monoclinic niobyl phosphate in P2_1/c by DFT (r2SCAN) => V/N 14.3 Å^3/atom [measured: volume = 14.10 Å³/atom (diffraction)]